Computed values

r2SCAN run on Bi2PtO4 (P4/ncc) finished: volume = 16.1 Å³/atom
r2SCAN run on monoclinic Ba₂Sc₃Sn₄ (P2₁/c, no. 14) finished: volume = 29.6 Å³/atom
r2SCAN run on monoclinic ZrTi₂Ni₃PdAs₄ (Pm, no. 6) finished: volume = 15.6 Å³/atom
r2SCAN run on Nb2Pt9Ag (P4/mmm) finished: volume = 15.7 Å³/atom
r2SCAN run on hexagonal FeAu₅ (P6̄2m, no. 189) finished: volume = 16.9 Å³/atom
r2SCAN+rVV10 run on tetragonal CsCaI₂Cl (P4/mmm, no. 123) finished: volume = 40.5 Å³/atom
r2SCAN run on orthorhombic Ba₂MgAg (Cmcm, no. 63) finished: volume = 36.8 Å³/atom
r2SCAN+rVV10 run on triclinic C₈H₁₀CuN₈O₆ (P1̄, no. 2) finished: volume = 9.7 Å³/atom [expt.: volume 10.11 Å³/atom (193 K, diffraction)]
r2SCAN run on BaMg2InGe (I4mm) finished: volume = 27.1 Å³/atom
r2SCAN run on orthorhombic PdCrO₄ (Cmcm, no. 63) finished: volume = 12.9 Å³/atom
r2SCAN run on orthorhombic Y₃Mg₂Pd₂ (Cmmm, no. 65) finished: volume = 24.4 Å³/atom
r2SCAN+rVV10 run on monoclinic CaCuMnTe₃ (P2₁/m, no. 11) finished: volume = 25.4 Å³/atom
r2SCAN+U run on La2FeAlO6 (R-3) finished: volume = 11.6 Å³/atom
r2SCAN run on hexagonal Tm₅Si₃C (P6₃/mcm, no. 193) finished: volume = 20.8 Å³/atom
r2SCAN run on tetragonal SrPt₂Au₄ (I4/mmm, no. 139) finished: volume = 19.1 Å³/atom
r2SCAN run on cubic Mn₄Al₁₃Si₄ (F4̄3m, no. 216) finished: volume = 14.8 Å³/atom